InGaAsBi (space group R3m)
functional: DFT (PBE)
V/N: 31.5 Å^3/atom

Zr5TiN6 (space group C2/m), +1.5% uniaxial deformation along [001]
functional: PET-OMat-S (machine-learned potential)
V/N: 11.9 Å^3/atom

ordered Sn0.25Ge0.5Si0.25O2 (space group P3)
functional: DFT (PBEsol)
V/N: 17.8 Å^3/atom

ZrWO5 (space group Pm), -1% equibiaxial strain in (001)
functional: DFT (r2SCAN)
V/N: 13.5 Å^3/atom

ordered Ta2.5Nb0.5CN2 (space group Cm), +3% uniaxial deformation along [001]
functional: DFT (PBE)
V/N: 12.0 Å^3/atom

La2GaInO6 (space group R-3)
functional: MACE-MPA-0 (machine-learned potential)
V/N: 13.2 Å^3/atom

AlCu (space group P4/nmm)
functional: DFT (PBEsol)
V/N: 13.3 Å^3/atom
measured: AlCu (C2/m): volume 14.03 Å³/atom (diffraction)

Ag2CuBi (space group Pmm2)
functional: SevenNet-l3i5 (machine-learned potential)
V/N: 19.8 Å^3/atom

rock-salt AgBr (space group Fm-3m), -1% biaxial strain in the (111) plane
functional: PET-MAD-S 1.6+D3(BJ) (machine-learned potential)
V/N: 23.6 Å^3/atom
measured: unstrained AgBr (Fm-3m): volume 24.07 Å³/atom (diffraction)

chalcopyrite LiInSe2 (space group I-42d)
functional: revPBE
V/N: 27.8 Å^3/atom

MgZnO2 (space group P3m1), -1.5% biaxial strain in the (11-20) plane
functional: PET-MAD-S 1.6 (machine-learned potential)
V/N: 11.6 Å^3/atom

L12 Pt3Ga
functional: DFT (PBEsol)
V/N: 14.7 Å^3/atom
measured: Pt3Ga (P4/mbm): volume 14.76 Å³/atom (diffraction)